First-principles data

Mg7Sn (space group Fm-3m), +3% isotropic strain within the (001) plane by r2SCAN meta-GGA => theoretical band gap 0.00 eV
Cu4Al (space group P2_13), biaxially strained by +2% in the (110) plane, cell otherwise fixed by r2SCAN meta-GGA => mean NN distance 2.476 Å, shortest center-to-vertex distance in the Al coordination polyhedron 2.382 Å, distance from Al to its farthest first-shell neighbor 2.703 Å
Mg2Al (space group Pnma) by LDA (VWN) (remark: doubtful: it includes the strain energy of another functional's geometry) => ΔE (vs. C2/c phase) 12.46 meV atom⁻¹
ZnS (space group P3m1), -0.8% isotropic strain within the (11-20) plane by HSE06 hybrid DFT => theoretical band gap 3.43 eV; vs lab value: unstrained ZnS (phase not stated): band gap 3.54 eV (bulk)
Mo15Co (space group Pm-3m) by GGA-PBEsol => theoretical band gap 0.00 eV
RuCoPbO6 (space group P312) by GGA-PBEsol => formation energy from the elements -1.08 eV per atom
KLiTlBi (space group R3m) by GGA-PBEsol => elastic constant C44 7.79 GPa, Poisson's ratio νH in the Hill approximation 0.288, longitudinal sound speed in the polycrystalline material 2.183 km/s, transverse wave speed cT in a polycrystalline solid 1.191 km/s, Debye temperature from elastic constants 123.9 K
Y2CoCuO6 (space group R-3) by HSE06 hybrid DFT (remark: doubtful) => highest spin magnetic moment among all atomic sites 0.969 μB
PdAgCu3 (space group C2/c) by GGA-PBEsol => mean atomic volume 13.1 Å³ per atom
FePtNi14 (space group Amm2), -2.25% biaxial strain in the (100) plane, other dimensions held by HSE06 hybrid DFT => DOS near EF (about ±0.4 eV) 0.269 states/eV per atom, spin polarisation in the vicinity of the Fermi level -20.50 %, highest spin magnetic moment among all atomic sites 3.303 μB
Fe3N (space group P6_322), parallel spin configuration by GGA-PBEsol => mean atomic volume 9.7 Å³ per atom; vs lab value: Fe3N (P6322): volume 10.58 Å³/atom (diffraction)
TaSn3Se8 (space group P2/m) by rev-vdW-DF2 => formation energy from the elements -0.43 eV per atom